orthorhombic Fe₂PtNi (space group #47) by PET-OMat-S (machine-learned potential) => arithmetic mean of the Voigt and Reuss shear moduli 127.4 GPa, Hill-averaged Young's modulus 307.4 GPa, Poisson's ratio from the Hill-averaged bulk and shear moduli 0.206, polycrystalline P-wave velocity 5.165 km s⁻¹, polycrystalline transverse sound velocity 3.141 km s⁻¹, ΘD (elastic) 454.5 K
CdMg3S3Te (space group P3m1) by PET-OMAD-S (machine-learned potential) => arithmetic mean of the Voigt and Reuss shear moduli 14.94 GPa, Hill-averaged Young's modulus 40.72 GPa, elastic stiffness constant C11 72.68 GPa, elastic stiffness constant C12 42.15 GPa, elastic stiffness constant C13 35.60 GPa, elastic stiffness constant C33 74.73 GPa
lonsdaleite (C) (space group #194) by GFN1-xTB (tight binding) => arithmetic mean of the Voigt and Reuss shear moduli 513.4 GPa, Hill-averaged Young's modulus 1164 GPa, elastic stiffness constant C11 1258 GPa, elastic stiffness constant C12 215.1 GPa, elastic stiffness constant C13 94.80 GPa [experimental value: C (cubic, Fd-3m): shear modulus = 532.23 GPa (298 K); C (diamond, Fd-3m): Young's modulus = 1200 GPa (natural diamond)]
wurtzite InP by r2SCAN => arithmetic mean of the Voigt and Reuss shear moduli 33.84 GPa, Hill-averaged Young's modulus 87.09 GPa, elastic stiffness constant C11 116.9 GPa, elastic stiffness constant C12 49.36 GPa, elastic stiffness constant C13 36.28 GPa [experimental value: InP (F-43m): shear modulus = 34 GPa, Young's modulus = 89 GPa]
tetragonal AlPO₄ (space group #82) by LDA => arithmetic mean of the Voigt and Reuss shear moduli 20.38 GPa, Hill-averaged Young's modulus 45.57 GPa, elastic stiffness constant C11 58.95 GPa, elastic stiffness constant C12 -22.66 GPa, elastic stiffness constant C13 15.49 GPa [experimental value: AlPO4 (berlinite, P3121): shear modulus = 33 GPa (single crystal, 298 K, isotropic average)]
tetragonal Ba₂InNbO₆ (space group #123) by SevenNet-l3i5 (machine-learned potential) => arithmetic mean of the Voigt and Reuss shear moduli 73.23 GPa, Hill-averaged Young's modulus 184.6 GPa, elastic stiffness constant C11 257.0 GPa, elastic stiffness constant C12 80.83 GPa, elastic stiffness constant C13 73.70 GPa, elastic stiffness constant C33 194.6 GPa
orthorhombic YSc₂In₃N₆ (space group #44) by PET-OMAD-S (machine-learned potential) => arithmetic mean of the Voigt and Reuss shear moduli 107.5 GPa, Hill-averaged Young's modulus 268.1 GPa, highest Γ-point phonon frequency of the simulation cell 592.8 cm⁻¹, total energy with respect to the P4mm configuration with 40% unlike-atom pairs 0.401 meV per atom, Poisson's ratio from the Hill-averaged bulk and shear moduli 0.248, polycrystalline P-wave velocity 6.885 km s⁻¹
WZ AlAs by GFN1-xTB (tight binding) => arithmetic mean of the Voigt and Reuss shear moduli 27.42 GPa, Hill-averaged Young's modulus 72.43 GPa, elastic stiffness constant C11 106.1 GPa, elastic stiffness constant C12 54.30 GPa, elastic stiffness constant C13 37.62 GPa, elastic stiffness constant C33 134.2 GPa [experimental value: AlAs (F-43m): shear modulus = 44 GPa, Young's modulus = 116 GPa]
Janus SnSSe (space group P3m1) by PET-OMat-S+D3(BJ) (machine-learned potential) => arithmetic mean of the Voigt and Reuss shear moduli 19.90 GPa, Hill-averaged Young's modulus 50.23 GPa, elastic stiffness constant C11 112.8 GPa, elastic stiffness constant C12 31.56 GPa, elastic stiffness constant C13 16.43 GPa, elastic stiffness constant C33 30.31 GPa
Au by EAM (force field) => arithmetic mean of the Voigt and Reuss shear moduli 26.64 GPa, Hill-averaged Young's modulus 75.88 GPa, elastic stiffness constant C11 183.4 GPa, elastic stiffness constant C12 159.2 GPa, elastic stiffness constant C44 44.78 GPa, Poisson's ratio from the Hill-averaged bulk and shear moduli 0.424 [experimental value: shear modulus = 28 GPa (fcc, polycrystal), Young's modulus = 79 GPa (fcc, 293 K, annealed), C11 = 186 GPa (single crystal, 298 K, adiabatic), C12 = 163 GPa (fcc, 298 K), C44 = 42 GPa (fcc, 298 K), Poisson's ratio = 0.44 (fcc)]
orthorhombic Fe₇Co₅Ni₂ (space group #65) by MEAM (force field) => arithmetic mean of the Voigt and Reuss shear moduli 49.40 GPa, Hill-averaged Young's modulus 137.1 GPa
kesterite Ag₂ZnSnS₄ by PBEsol => arithmetic mean of the Voigt and Reuss shear moduli 18.61 GPa, Hill-averaged Young's modulus 51.06 GPa, energy relative to the Pmn21 phase -11.06 meV per atom, Poisson's ratio from the Hill-averaged bulk and shear moduli 0.372, polycrystalline P-wave velocity 4.304 km s⁻¹
4H-SnS2 (space group P63mc) by PBE+D3(BJ) => arithmetic mean of the Voigt and Reuss shear moduli 23.72 GPa, Hill-averaged Young's modulus 58.36 GPa, energy relative to the Fd3̄m phase -4.10 meV per atom
VCoSi (space group F-43m) by PET-OMat-S (machine-learned potential) => arithmetic mean of the Voigt and Reuss shear moduli 95.86 GPa, Hill-averaged Young's modulus 246.2 GPa, elastic stiffness constant C11 315.4 GPa, elastic stiffness constant C12 127.7 GPa, elastic stiffness constant C44 97.22 GPa
rhombohedral Bi₂S₃ (space group #166) by LDA => arithmetic mean of the Voigt and Reuss shear moduli 29.85 GPa, Hill-averaged Young's modulus 74.21 GPa, elastic stiffness constant C11 107.7 GPa, elastic stiffness constant C12 30.61 GPa, elastic stiffness constant C13 30.54 GPa [experimental value: Bi2S3 (Pnma): Young's modulus = 41.5 GPa]
MgZnSi2O6 (space group R3) by rigid-ion Morse (force field) => arithmetic mean of the Voigt and Reuss shear moduli 78.38 GPa, Hill-averaged Young's modulus 207.2 GPa, elastic stiffness constant C11 369.3 GPa, elastic stiffness constant C12 160.0 GPa, elastic stiffness constant C13 82.16 GPa, elastic stiffness constant C33 364.0 GPa